r2SCAN+SOC predicts that NbRuTaW (space group F4̄3m) (remark: doubtful: it includes the strain energy of another functional's geometry) has a heat of formation of -0.25 eV/atom.
r2SCAN+rVV10 predicts that an isolated sheet of Ge₂SeTe (space group Pmc2₁) (1 layer) has a mean NN distance of 2.591 Å, an out-of-plane distance between the outermost atoms of 2.707 Å, a lattice parameter a of 4.021 Å and a b of 4.452 Å.
DFT-r2SCAN gives a neutral Pt vacancy (site 2 of 4) in WPt9In2 (space group P4/mmm) (24-atom cell, from the pure elements) a defect formation enthalpy ΔH_f of 0.71 eV.
DFT-PBEsol predicts that a Ni atom occupying an Al lattice site in Rh2O3(II)-type Al₂O₃ (1 in 16) has a total magnetic moment per cell of 1 μ_B and a maximum site-projected spin moment of 0.720 μ_B.
DFT-r2SCAN gives Al substituting for Ga in MnIrPtGa (space group I-4m2) (1 in 8) a lattice parameter a of 4.044 Å, a c lattice constant of 6.957 Å, an average distance from the impurity site to the 12 nearest atoms of 2.724 Å and an atomic volume change ΔΩ/Ω_0 of -0.100 %.
N12 gives Pd substituting for Ni (next to 4 Co and 8 Ni) in CoNi6Cu (space group P4/mmm) (1 in 24) (remark: doubtful: it includes the strain energy of another functional's geometry) a substitutional energy of 0.30 eV.
N12 predicts that Te substituting for Cl (2-fold site) in H4CdCN2OCl2 (space group P-1) (1 in 8) (remark: doubtful: it includes the strain energy of another functional's geometry) has a substitutional energy of 2.92 eV.
SevenNet-0 (machine-learned potential) predicts that an As atom occupying a Se lattice site (site 1 of 2) in Cd₄SSe₃ (space group Pmn2₁) (1 in 12) has a substitutional energy of 1.40 eV.
DFT-r2SCAN gives Ir₂PdY₄ (space group R3̄m) a heat of formation of -0.90 eV/atom.
r2SCAN+rVV10 predicts that the Al₆Ni(101̄1) surface (space group R3̄) (13.8 Å film) has a surface energy of 1.26 J m⁻².
r2SCAN+D3(BJ) gives In₄S₃Se₅Zn₂ (space group Pm) (remark: doubtful: it includes the strain energy of another functional's geometry) a heat of formation of -0.72 eV/atom.
MEAM (force field) gives Co₈Cu (space group I4/mmm) an arithmetic mean of the Voigt and Reuss shear moduli of 83.80 GPa, a Hill-averaged Young's modulus of 219.1 GPa, a C11 of 313.7 GPa, a C12 of 121.5 GPa, a C13 of 142.4 GPa and a C33 of 267.2 GPa.
optB88-vdW gives a neutral vacancy on the Al sublattice in Al₄CaMg (space group F4̄3m) (48-atom cell) a density of states N(E) averaged over approximately E_F ± 0.4 eV of 0.531 states/eV per atom.
MACE-MPA-0 (machine-learned potential) gives N₅Nb₃V₂ (space group Cm) a V/N of 10.2 Å³/atom.
rVV10 predicts that Sb₂SeTe₂ (space group P2/m) has a compression modulus of 35 GPa. As measured, Sb2SeTe2 (R-3m) has a bulk modulus of 44 GPa (powder, high-pressure X-ray diffraction).
DFT (LDA) gives Ba₂CaO₄Sr (space group P4/mmm) a heat of formation of -3.02 eV/atom.